Computed values

1. WSc5YO12 (P1), -1% (001) biaxial strain: DFT-r2SCAN lattice constant a 5.999 Å, lattice constant b 6.092 Å, lattice constant c 6.272 Å, density 5.204 g/cm³, mean distance to the nearest neighbour 1.999 Å, shortest distance from O to its first shell of neighbours 1.897 Å
2. Rh2CuNi3 (Cmmm): DFT-PBEsol lowest optical phonon at the zone centre (negative if imaginary) -76.36 cm⁻¹
3. AlCdSbSe (R3m): TASK hole mass (harmonic mean over directions) 0.257 m_e
4. Sn3GeSe4 (Cm), at 0.5 GPa: DFT-PBEsol lowest optical phonon at the zone centre (negative if imaginary) 19.05 cm⁻¹
5. ZnNaRb2F6 (Fm-3m), in the unit cell of K2NaZnF6: DFT-r2SCAN (remark: without LO-TO splitting) highest zone-center phonon 485 cm-1
6. calcite (CaCO3), +1.5% (10-10) biaxial strain: evGW0@r²SCAN calculated smallest direct gap 8.699 eV
7. Zr3S2Se4 (P-3m1), +2% (0001) biaxial strain: r²SCAN+D3(BJ) volume 25.3 Å³/atom
8. CNH6F (R3m), +1.5% biaxial strain in the (0001) plane, other dimensions held: HSE06+BSE binding energy of the lowest direct exciton 2.063 eV, energy of the lowest bright exciton 6.337 eV, refractive index at 589 nm with excitons 1.490
9. MoHf2 (I4/mmm): DFT-r2SCAN formation energy 0.00 eV/atom
10. Al3GaP3Sb (Cm), under 4 GPa: DFT-HSE06 lowest optical phonon at the zone centre (negative if imaginary) 58.95 cm⁻¹
11. Tl2BaTe4 (Cccm): DFT-HSE06 calculated band gap 0.69 eV
12. V (Im-3m), started as bcc: N12-SX calculated band gap 0.00 eV [experimental value: band gap = 0 eV (a metal, no gap)]